Calculated properties

formula  space group  case  theory  remark  result  observed
SnTiS2Se2  P3m1, No. 156  -  SCAN0  -  calculated bandgap 1.7 eV  -
VBiO5  C2/c, No. 15  (001) in-plane biaxial strain of +1.5%  AM05+U  -  calculated bandgap 1.0 eV  -
TiS3  Cmcm  -  LDA  -  volume 17 Å^3/atom  TiS3 (P21/m): volume 18.12 Å³/atom (293 K, diffraction)
Ni2CuIn  Pmmm, No. 47  -  r2SCAN  -  calculated bandgap 0.0 eV  -
TiPdIn  Cmcm, No. 63  at the lattice parameters of HfPdIn  LDA  -  mean density of states in a window of roughly ±0.2 eV centred on EF 1.025 states/eV per atom; largest single-site spin moment (m_max) 0.000 μB  -
Ta3CuAl2  P2/m, No. 10  -  r2SCAN  -  intrinsic resistivity at 300 K 24 μΩ cm  -
AgSiAs  R3m, No. 160  -  PBEsol  -  calculated bandgap 0.4 eV  -
Pt3Zn2Sb  P-3m1, No. 164  at the lattice parameters of Rh3Zn2Sb  HSE06  -  mean density of states in a window of roughly ±0.2 eV centred on EF 0.289 states/eV per atom  -
4H-Ge  P63/mmc  +3.6% biaxial strain in the (11-20) plane  GFN1-xTB (tight binding)  without LO-TO splitting  highest phonon wavenumber at q = 0 (without LO–TO splitting) 222 1/cm  unstrained Ge (diamond type, Fd-3m): highest zone-centre phonon 301 cm⁻¹ (Raman scattering)
Mo2IrZn  P4/mmm, No. 123  -  AM05  doubtful: it includes the strain energy of another functional's geometry  formation energy per atom 0.0 eV/atom  -
LaPbSbO6  P312, No. 149  -  mTASK  -  conduction-band effective mass 0.70 m₀  -
Sc2SbAsO6  R3m  +1.6% biaxial strain in the (10-10) plane  r2SCAN  -  volume 15 Å^3/atom  -
Mg2ScCu3  P4/mmm, No. 123  at the lattice parameters of Mg2ScPd3  vdW-DF-cx  -  mean density of states in a window of roughly ±0.2 eV centred on EF 0.424 states/eV per atom  -
Al2Si  P-3m1, No. 164  -  HSE06+D3(BJ)  -  mean density of states in a window of roughly ±0.2 eV centred on EF 0.253 states/eV per atom; average vF 12.12 10⁵ m/s  -
B2NP  P-4m2, No. 115  -  LDA  -  calculated direct gap Eg,dir 1.184 eV  -
LuAlCO  R-3m, No. 166  -  SevenNet-l3i5+D3(BJ) (machine-learned potential)  -  volume 12 Å^3/atom  -
BNbO4  F-43m, No. 216  +2% equibiaxial strain in (001), other strain components zero  r²SCAN+D3(BJ)  -  strain energy 12.81 meV atom⁻¹; mean in-plane stress σ∥ (positive = tensile) 5.427 GPa  -
K2CdGeSe4  I-4  -  SevenNet-0+D3(BJ) (machine-learned potential)  -  volume 29 Å^3/atom  -
Li2TlPBr6  R-3, No. 148  -  r2SCAN  -  calculated direct gap Eg,dir 2.410 eV  -
orthorhombic potassium niobate  -  (010) in-plane biaxial strain of -0.8%  r2SCAN  -  longest O bond length in the first coordination shell 1.979 Å; strain perpendicular to the (010) plane 0.485 %  -
LaAlSe2  P2_1/m, No. 11  -  PBEsol  -  formation energy per atom -1.4 eV/atom  -
B5N2P2As  Cm  -  SevenNet-l3i5 (machine-learned potential)  doubtful: it relaxed to a cell whose proportions differ from the given one's by over 8%  elastic Debye temperature θD 908.7 K  -
MgHg2Te3  Imm2  -  r2SCAN  without LO-TO splitting  highest phonon wavenumber at q = 0 (without LO–TO splitting) 245 1/cm  -
Mg3CdRh4Ge2  Cm, No. 8  -  PET-OMat-S (machine-learned potential)  -  elastic Debye temperature θD 305.8 K  -
Sn3Ge3Se2Te4  Cm, No. 8  pressurized to 6 GPa  r²SCAN+rVV10  -  longest Ge bond length in the first coordination shell 2.930 Å; volume change -11.25 %  -
InGa3As3N  Pm, No. 6  +3.6% axial strain along [001] at fixed cross-section  r²SCAN+D3(BJ)-ATM  -  strain energy 12.19 meV atom⁻¹; longitudinal stress in uniaxial tension (+) or compression (−) 5.149 GPa  -
Cd3Zr  P4/mmm  -  PBEsol  -  resistivity–mean free path product in the basal plane 10.60 10⁻¹⁶ Ω m²  -
Cu2CdSnSe3Te  Cm  -1.5% biaxial strain in the (010) plane  HSE06  -  calculated bandgap 0.7 eV  -
Cu2PbSe2Te  Imm2, No. 44  -  PBEsol  -  volume 25 Å^3/atom  -
CsIrTe2  R-3m  +2.25% uniaxial strain along [0001]  r²SCAN+D3(BJ)-ATM  doubtful  static dielectric constant 13  -
antimony telluride  P2_1/m, No. 11  -  HISS  -  volume 35 Å^3/atom  Sb2Te3 (R-3m): volume 31.24 Å³/atom (diffraction)
SrCaSe6  P-4  on the lattice of SrCaS6  PBEsol  without LO-TO splitting  highest phonon wavenumber at q = 0 (without LO–TO splitting) 252 1/cm  -